Calculations on the (100) surface plane of CsRbBr2F2 [I4mm] (8.3 Å film) with DFT-HSE06 yield a calculated electronic band gap of 3.07 eV.

Calculations on B substituting for Te in Zr5Te4 [I4/m] (1 in 12) with DFT-HSE06 yield a ΔE_sub of 2.92 eV.

Calculations on Be8S7O [Imm2] with DFT-HSE06 yield a photon energy at which the absorption coefficient reaches 10 μm⁻¹ of 6.126 eV, a 589 nm reflectivity of 14.24 %, a real refractive index (589 nm) of 2.212, an Im(ñ) at 589 nm of 0.000, a real refractive index (193 nm) of 3.148 and an Im(ñ) at 193 nm of 0.234.

With HSE12s, we obtain for the (100) surface plane of TlSbF6 [C2/m] (11.4 Å film) an ionisation energy of 9.05 eV.

With DFT-r2SCAN, we obtain for the (100) surface plane of Hf2PdCu2 [P4/mbm] (3.4 Å film) a calculated electronic band gap of 0.00 eV.

Calculations on a Ta dopant on a Sc site (Ta_Sc) (next to 2 In, 2 Mg and 8 Sc) in MgSc6In [P4/mmm] (1 in 24) with mBEEF (remark: doubtful: it includes the strain energy of another functional's geometry) yield a ΔE_sub of 0.78 eV.

With DD-RSH-CAM, we obtain for As substituting for O (4-fold site) in Sr2SnO4 [Cmce] (1 in 16) (remark: doubtful: a hybrid seldom loses a moment, so this one has probably kept a false state from its start) a calculated maximum gap around the Fermi energy of 1.947 eV, a calculated electronic gap between occupied and empty levels of 0.000 eV, a total magnetic moment per cell of 0.000 Bohr magnetons and a highest spin moment of any atom of 0.000 Bohr magnetons. Measurements on undoped Sr2SnO4 (Cmce) find an optical gap of 4.6 eV (roughly, at an unstated temperature, by optical absorption).

Calculations on the (100) surface of YIrSi3 [I4mm] (6.2 Å film) with r2SCAN+SOC yield an E_vac − E_F of 4.25 eV.

Calculations on a Pb dopant on an Al site (Pb_Al) (13-fold site) in Ti6Pt7Al16 [Fm-3m] (1 in 16) with optPBE-vdW yield an electronic density of states near the Fermi level (within about 0.4 eV) of 0.400 states/eV per atom.

With HSE03, we obtain for the (100) surface plane of K3InBr4 [I4/mmm] (13.1 Å film) an ionisation energy of 5.01 eV.

With r2SCAN+D3(BJ), we obtain for a nanosheet of ScHfTe4 [P2/m] (2 layers) an electronic density of states near the Fermi level (within about 0.2 eV) of 0.392 states/eV per atom.

Calculations on TiV2WSi2 [Pm] with BEEF-vdW yield an atomic volume of 14.1 Å^3/atom.

Calculations on the (10-10) surface plane of LiIrF6 [R-3] (4.5 Å film) with HISS yield a calculated electronic band gap of 2.70 eV.

With DFT (LDA), we obtain for Pb5CdS6 [C2/m] a θ_D from elastic constants of 235.4 K.

With DFT-r2SCAN, we obtain for AgTl3Te2 [P21/c] a calculated minimum vertical band gap of 0.950 eV.

Calculations on the (11-20) surface plane of Mn2FeCo [R3m] (7.3 Å film) with DFT-PBEsol (remark: doubtful) yield a mean nearest-neighbour distance of 2.343 Å, a slab thickness d between the centres of the outermost atoms of 6.579 Å and a smallest interatomic separation of 2.295 Å.

Calculations on the (11-20) surface plane of CsYSnCl6 [P312] (14.3 Å film) with DFT (LDA) yield an electron affinity of 2.98 eV.

Calculations on a neutral C interstitial in Ni2H [P-3m1] (27-atom cell) with DFT (LDA) yield an electronic density of states near the Fermi level (within about 0.4 eV) of 1.023 states/eV per atom, a total magnetic moment per cell of 0.000 Bohr magnetons and a highest spin moment of any atom of 0.000 Bohr magnetons.

With PET-OMat-S (machine-learned potential), we obtain for a neutral N vacancy (next to 3 Nb and 2 Ta) in TaNbN2 [P321] (36-atom cell, from the pure elements) a defect formation energy of 2.58 eV.

With DFT-HSE06, we obtain for the (100) surface plane of HfNb2VC4 [I4/mmm] (8.9 Å film) an electronic density of states near the Fermi level (within about 0.2 eV) of 0.233 states/eV per atom.

With AM05, we obtain for the (10-10) surface of Y3Pd2Zn [P-3m1] (12.8 Å film) (remark: doubtful: it includes the strain energy of another functional's geometry) an E_surf of 1.36 J/m².

With DFT-r2SCAN, we obtain for Gd2Ni12As7 [P-6] an electronic density of states near the Fermi level (within about 0.4 eV) of 0.565 states/eV per atom, a DOS spin polarization near E_F of -4.20 % and a highest spin moment of any atom of 7.108 Bohr magnetons.

Calculations on an In dopant on a Cd site (In_Cd) in Mg2Ag3Cd3 [P-6m2] (1 in 9) with PET-OMAD-S (machine-learned potential) yield a ΔE_sub of 0.10 eV.

With r2SCAN+SOC, we obtain for Sc substituting for Cu in Pt7Cu [Fm-3m] (1 in 4) (remark: doubtful) an electronic density of states near the Fermi level (within about 0.4 eV) of 1.015 states/eV per atom.